When cubic BP (under biaxial strain of -1.5% in the (111) plane) is calculated with r2SCAN, the V/N is 11 Å^3/atom. As measured, unstrained BP (F-43m) has a volume of 11.68 Å³/atom (diffraction). When HfSiCSn (Pmm2) is calculated with PBEsol, the V/N is 18 Å^3/atom. When RbYCdN₂ (rubidium yttrium cadmium nitride) (#16) is calculated with PET-MAD-S 1.6 (machine-learned potential), the V/N is 25 Å^3/atom. We ran MACE-MPA-0 (machine-learned potential) on ordered Mg₀.₅Cd₀.₂₅Zn₀.₂₅O (#123) (P4mm atomic arrangement with 57% mixed pairs) and found that its V/N is 11 Å^3/atom. When intermetallic BaPdAgIn₂ (#107) is calculated with SevenNet-0 (machine-learned potential), the V/N is 27 Å^3/atom. When Cs₂LiGaI₆ (cesium lithium gallium iodide) (#123) is calculated with WC, the V/N is 37 Å^3/atom. We ran PET-OMat-S (machine-learned potential) on RuPt5GeSi5 (Pm) and found that its V/N is 15 Å^3/atom. When V₂Se₅ (vanadium selenide) (#139) is calculated with PBEsol, the V/N is 33 Å^3/atom. When stishovite (SiO2) (P42/mnm) is calculated with PBEsol, the V/N is 8 Å^3/atom. Measurements on it find a volume of 7.75 Å³/atom (diffraction). We ran PBEsol on La4P2Te3 (P-6m2) and found that its V/N is 34 Å^3/atom. We ran PBE on In₂Mn₂N₃Cl₃ (#187) and found that its V/N is 17 Å^3/atom. We ran rev-vdW-DF2 on intermetallic RuBi₂ (#58) and found that its V/N is 25 Å^3/atom. When HfRhGe (P-62m) (-2% biaxial strain in the (0001) plane) is calculated with r2SCAN, the V/N is 16 Å^3/atom. When Ge3Sn (P63mc) is calculated with r2SCAN, the V/N is 26 Å^3/atom. When In₇CCl₁₂ (#148) is calculated with PBE, the V/N is 27 Å^3/atom. We ran MACE-MPA-0+D3(BJ) (machine-learned potential) on Sr2HfTiO6 (P4/mmm) (+2.4% uniaxial strain along [001]) and found that its V/N is 13 Å^3/atom.